Simulation summary

We ran r2SCAN on ordered CrW₀.₅Mo₀.₅O₄ [C2, no. 5] and found that its ΔEf is -2.15 eV per atom. When hexagonal Dy(OH)3 [P63/m] is calculated with r2SCAN, the ΔEf is -2.12 eV per atom. When ScMnH₈ [P-42m, no. 111] is calculated with r2SCAN, the ΔEf is 0.09 eV per atom. When SrPd2Au3 [P6/mmm] is calculated with r2SCAN, the ΔEf is -0.54 eV per atom. When AgBi₂O₂Cl₃ [I4/mmm, no. 139] is calculated with r²SCAN+rVV10, the ΔEf is -1.27 eV per atom. When Cr₅O₆F₆ [C2/m, no. 12] is calculated with r²SCAN+U, the ΔEf is -2.50 eV per atom. We ran r2SCAN on MoSI [P21/m] and found that its ΔEf is -0.55 eV per atom. When AgTiF₆ [P2₁/c, no. 14] is calculated with r2SCAN, the ΔEf is -2.70 eV per atom. We ran r²SCAN+U+rVV10 on double perovskite Ca₂CrWO₆ and found that its ΔEf is -2.81 eV per atom. When BaCaGe [Pnma, no. 62] is calculated with HSE06, the ΔEf is -0.65 eV per atom. We ran r²SCAN+U+rVV10 on LiVCl₃ [P-31m, no. 162] and found that its ΔEf is -1.77 eV per atom. We ran r²SCAN+U on BaVO₃ [P6₃/mmc, no. 194] and found that its ΔEf is -2.83 eV per atom. We ran HSE06+D3 on LuOCl [Pmmn, no. 59] and found that its ΔEf is -3.25 eV per atom. Measurements on LuOCl (R-3m) find a formation enthalpy of -976.9 kJ/mol (powder, average of published experimental values). We ran HSEsol on CsScTe₂ [I-42d, no. 122] and found that its ΔEf is -1.28 eV per atom. When FeNBr2 [C2] is calculated with r²SCAN+U+rVV10, the ΔEf is -0.59 eV per atom. We ran PBE on HfNi₅ [P6/mmm, no. 191] and found that its ΔEf is -0.29 eV per atom.